First-principles data

We ran r2SCAN on MnGe (P213) (remark: without LO-TO splitting) and found that its ω_max(Γ) is 285 cm⁻¹.
Measurements on BN (hexagonal, AA' stacking, P63/mmc) find a highest zone-centre phonon of 1366 cm⁻¹ (Raman spectroscopy). We ran GFN1-xTB (tight binding) on boron nitride (Fmm2) (remark: without LO-TO splitting) and found that its ω_max(Γ) is 1255 cm⁻¹.
We ran PET-OMat-S (machine-learned potential) on Zn₂Hg₂CdSe₅ (I4̄m2) (under biaxial strain of +1% in the (001) plane) (remark: without LO-TO splitting) and found that its ω_max(Γ) is 199 cm⁻¹.
When B₄PAsSb₂ (R3m) (uniaxial strain ∥ [112̄0]: -1%) is calculated with PBEsol (remark: without LO-TO splitting), the ω_max(Γ) is 763 cm⁻¹.
When WNbSe₄ (P2/m) (lattice parameters set to NbWS₄ values) is calculated with rVV10 (remark: without LO-TO splitting), the ω_max(Γ) is 308 cm⁻¹.
We ran r2SCAN on Zn₃SnSe₃Te (R3m) (remark: without LO-TO splitting) and found that its ω_max(Γ) is 217 cm⁻¹.
When Mg₂SeTe (R3m) (under biaxial strain of -2.4% in the (0001) plane) is calculated with PET-OMat-S (machine-learned potential) (remark: without LO-TO splitting), the ω_max(Γ) is 296 cm⁻¹.
When CdPt₅ (C2/m) is calculated with r2SCAN (remark: without LO-TO splitting), the ω_max(Γ) is 198 cm⁻¹.
When SnGeSi (P3̄m1) is calculated with LDA (remark: without LO-TO splitting), the ω_max(Γ) is 414 cm⁻¹.
When Bi₃Sr₆IBr₂ (C2/m) (under biaxial strain of +1.5% in the (001) plane) is calculated with PBEsol (remark: without LO-TO splitting), the ω_max(Γ) is 130 cm⁻¹.
We ran HSE06 on PbTa₂ (Cmcm) (remark: without LO-TO splitting) and found that its ω_max(Γ) is 172 cm⁻¹.
We ran r2SCAN on B27 titanium monosilicide (under biaxial strain of -0.5% in the (001) plane) (remark: without LO-TO splitting) and found that its ω_max(Γ) is 472 cm⁻¹.
When SnZnLi₂S₄ (I4̄2m) is calculated with PET-OMAD-S (machine-learned potential) (remark: without LO-TO splitting), the ω_max(Γ) is 387 cm⁻¹.
When Sc4HfTiIr6 (C2/m) (+0.5% biaxial strain in the (100) plane) is calculated with PET-OMat-S (machine-learned potential) (remark: without LO-TO splitting), the ω_max(Γ) is 278 cm⁻¹.
We ran PET-MAD-S 1.6 (machine-learned potential) on Pb₄GeSn₃ (Cmm2) (uniaxial strain ∥ [001]: +3.6%) (remark: without LO-TO splitting) and found that its ω_max(Γ) is 197 cm⁻¹.
We ran r2SCAN+rVV10 on ZrTiSSe₃ (P3m1) (lattice parameters set to TiPtSSe₃ values) (remark: without LO-TO splitting) and found that its ω_max(Γ) is 349 cm⁻¹.